According to PBEsol+DMFT, the (1 0 0) facet of IrFeLaSi<sub>2</sub> [I-4m2] (6.1 Å film) has a largest persistent d-electron local moment in the paramagnet of 1.930 Bohr magnetons, a maximum instantaneous local moment of a d shell of 2.326 Bohr magnetons and a quasiparticle mass enhancement of 3.806. According to TM, ZrTe2 [C2/m] has a mean density of states in a window of roughly ±0.2 eV centred on E<sub>F</sub> of 0.320 states/eV per atom. According to r2SCAN, zinc substituting for tin in Co<sub>3</sub>SnGe<sub>2</sub> [P6/mmm] (1 in 6) has a lattice constant a of 5.113 Å, a c lattice constant of 3.761 Å, a doped-site bond distance d<sub>avg</sub>, averaged over the 6 nearest neighbours of 2.544 Å and a ΔV<sub>atom</sub>/V<sub>atom</sub> of -0.790 %. At the PBEsol level, PtLaMg [P4/nmm] shows a formation enthalpy of -0.81 eV/atom. According to DD-r2SCANH, Si substituting for Sn in CaSnO3 [R-3] (1 in 8) has a calculated width of the largest electronic gap close to E<sub>F</sub> of 6.072 eV and a calculated ε(lowest unoccupied) − ε(highest occupied) of 6.072 eV. As measured, undoped CaSnO3 (R-3) has a band gap of 4.4 eV (powder, optical absorption). At the HSE06 level, a neutral interstitial oxygen atom in Zn<sub>5</sub>CdS<sub>5</sub>Se [R3] (24-atom cell) shows a calculated width of the largest electronic gap close to E<sub>F</sub> of 2.990 eV and a calculated ε(lowest unoccupied) − ε(highest occupied) of 2.990 eV. At the r2SCAN level, the (11-20) facet of GaIn<sub>2</sub>PSb<sub>2</sub> [P3m1] (4.4 Å film) shows an average nearest-neighbour interatomic distance of 2.560 Å, a film thickness t from the outermost nuclear positions of 3.178 Å and a separation of the closest pair of atoms of 2.493 Å. According to PBEsol+DMFT, the (0 0 1) facet of Mn<sub>4</sub>NbP<sub>2</sub> [P4<sub>2</sub>/mnm] (3.6 Å film) has a largest persistent d-electron local moment in the paramagnet of 1.494 Bohr magnetons, a maximum instantaneous local moment of a d shell of 2.483 Bohr magnetons and a quasiparticle mass enhancement of 2.937. According to PBEsol, Fe2IrZn [Cmmm] has a mean density of states in a window of roughly ±0.4 eV centred on E<sub>F</sub> of 0.892 states/eV per atom, a spin polarisation in the vicinity of the Fermi level of -21.54 % and a maximum spin magnetic moment on a single atom of 2.396 Bohr magnetons. At the HSE06@PBE level, a (001) film of PbCl2 (about 9 Å thick) shows a calculated bandgap of 4.38 eV. At the LDA level, the neutral oxygen vacancy in RbGeO<sub>6</sub>I [P312] (27-atom cell, from the pure elements) (remark: doubtful: it includes the strain energy of another functional's geometry) shows a formation enthalpy of 0.83 eV. At the r2SCAN level, FeTi<sub>3</sub>N [Cmcm] shows a mean density of states in a window of roughly ±0.4 eV centred on E<sub>F</sub> of 0.650 states/eV per atom. At the r2SCAN level, calcium substituting for copper in stannite-type ZnCu<sub>2</sub>GeS<sub>4</sub> (1 in 10) shows a calculated width of the largest electronic gap close to E<sub>F</sub> of 0.569 eV and a calculated ε(lowest unoccupied) − ε(highest occupied) of 0.000 eV. When undoped ZnCu2GeS4 (stannite, I-42m) is measured, the band gap is 2.25 eV (300 K, direct). At the vdW-DF3-opt1 level, the (11-20) facet of AgYS<sub>2</sub> [P3m1] (4.0 Å film) shows a calculated bandgap of 2.14 eV. According to BEEF-vdW, the neutral manganese vacancy in MnCuNaSe<sub>2</sub> [Cm] (30-atom cell) (remark: doubtful: the moment doesn't fit the electron count, so bands are partly filled on this k-mesh) has a total spin moment per cell of 4.449 Bohr magnetons and a maximum spin magnetic moment on a single atom of 3.940 Bohr magnetons. At the HSE06 level, a neutral Ga-on-Sc antisite in ScGa3Al2N6 [P-4m2] (48-atom cell) shows an average outward breathing displacement of the defect's nearest neighbours of -0.089 Å and a maximum host-atom displacement of 0.090 Å.